At the HSE06+D3(BJ) level, monoclinic ZrSnGe2Si2N8 (Pm) shows a computed widest gap near the Fermi level of 3.115 eV and a computed gap between filled and empty levels of 3.115 eV.

At the HSE06@PBE level, the neutral S vacancy (V_S) in orthorhombic Sb2SSeI2 (Pmn21) (periodic cell with 24 atoms) shows a computed widest gap near the Fermi level of 1.892 eV and a computed gap between filled and empty levels of 1.892 eV.

At the LDA level, F at the O position (F_O) (site 3 of 4) in orthorhombic ordered Mg0.75Zn0.25O (Pmm2) (1 of 16 replaced) shows a computed widest gap near the Fermi level of 1.813 eV and a computed gap between filled and empty levels of 0.000 eV.

At the r2SCAN level, tetragonal SnLiKN2 (P-4m2) shows a computed widest gap near the Fermi level of 0.897 eV and a computed gap between filled and empty levels of 0.897 eV.

At the HSE06 level, hexagonal Ga2CuAgO4 (P-6m2) shows a computed widest gap near the Fermi level of 1.858 eV and a computed gap between filled and empty levels of 1.858 eV.

According to PBE, a sheet of ordered PtSTe0.25Se0.75 has a computed widest gap near the Fermi level of 1.338 eV and a computed gap between filled and empty levels of 1.338 eV.

At the optB88-vdW level, hexagonal MoSSe (P-6m2) shows a computed widest gap near the Fermi level of 0.567 eV and a computed gap between filled and empty levels of 0.567 eV. As measured, MoSSe (P3m1) has an optical gap of 1.78 eV (film, 1 layer, 0 K, photoluminescence of the neutral exciton).

At the HSE06 level, C at the N position (C_N) (site 1 of 2) in hexagonal BN (P-6m2) (12.5% C substitution) shows a computed widest gap near the Fermi level of 2.745 eV, a computed gap between filled and empty levels of 1.491 eV, a net spin moment of the cell of 1 μB and a largest spin moment on one atom of 0.309 μB. In experiments on undoped BN (P-6m2), the optical gap is 6.04 eV (deep-UV cryogenic micro-photoluminescence of the exciton).

At the HSE06 level, the neutral Te vacancy (V_Te) in trigonal ordered Cd0.5Hg0.5S0.5Te0.5 (P3m1) (periodic cell with 36 atoms) shows a computed widest gap near the Fermi level of 0.853 eV and a computed gap between filled and empty levels of 0.853 eV.

At the B3LYP level, BSbO4 (I41/amd) (remark: doubtful) shows a computed widest gap near the Fermi level of 3.691 eV.

According to HSE06, tetragonal Mg3SeTe2 (I-4m2) has a computed widest gap near the Fermi level of 3.008 eV and a computed gap between filled and empty levels of 3.008 eV.

At the PBE+D4 level, Si at the P position (Si_P) in tetragonal InP (I-4m2) ((001)-oriented, in-plane biaxial strain of -1.5%, 1 of 16 sites doped) shows a computed widest gap near the Fermi level of 0.371 eV and a computed gap between filled and empty levels of 0.000 eV. Experiment gives undoped InP (F-43m) a band gap of 1.35 eV (300 K).